Calculated properties

compound & space group & case & expt. & functional & remark & result \\
\hline
HfTi2N3 & P-3m1 & neutral Ti vacancy, 24-atom cell & - & PBE & - & mean outward shift of the defect site's first shell of neighbours 0.077 Å; largest shift of a host atom 0.106 Å \\
monoclinic ordered Al$_{0.5}$Ga$_{0.5}$N & #8 & neutral V$_{\mathrm{Ga}}$ center, under -1% of biaxial strain in the (11-20) plane, 32-atom cell & - & HSE06@PBE & - & calculated widest gap near the Fermi level 2.456 eV; calculated gap between filled and empty levels 0.877 eV; net spin moment of the cell 3 μB; largest spin moment on one atom 0.228 μB \\
monoclinic Al$_2$Ga$_4$P$_3$As$_3$ & #8 & - & - & PBE & - & lattice constant a 14.75 Å; lattice constant b 3.968 Å; lattice constant c 9.472 Å; density 4.052 g/cm³; mean distance to the nearest neighbour 2.410 Å; β of the conventional cell 105.8 ° \\
ilmenite-type zinc metastannate & #148 & (0001) slab, 9.5 Å film & - & PBEsol & doubtful: it includes the strain energy of another functional's geometry & surface energy 0.50 J/m² \\
2H-tungsten disulfide & #194 & sheet, 3 layers & WS2 (P63/mmc): band gap = 2.73 eV (monolayer, two-photon absorption) & r²SCAN+rVV10 & - & calculated band gap 1.34 eV \\
r-Al$_2$Ti & - & (001) slab, 18.1 Å film & - & PBE & - & work function 4.43 eV \\
Sn2SeTe & R-3m & - & - & r2SCAN & - & calculated gap between filled and empty levels 0.017 eV \\
monoclinic ordered Mg$_{0.5}$Zn$_{0.5}$O & #8 & (010) slab, 6.5 Å film & - & PBE0@PBE & - & electron affinity 2.93 eV \\
In3GaSe3S & Cm & - & - & HSE06@PBE & - & calculated band gap 1.18 eV \\
Zn2STe & P3m1 & (11-20) surface, 8.1 Å film & - & HSE06 & - & calculated smallest direct gap 2.949 eV \\
Zr2SSe3 & Cm & neutral Se-on-S antisite, 36-atom cell, from the pure elements & - & PET-MAD-S 1.6+D3(BJ) (machine-learned potential) & - & formation energy 0.47 eV \\
triclinic H$_2$Zn$_4$AsPO$_{10}$ & #1 & - & - & PBEsol & - & formation energy -1.59 eV per atom \\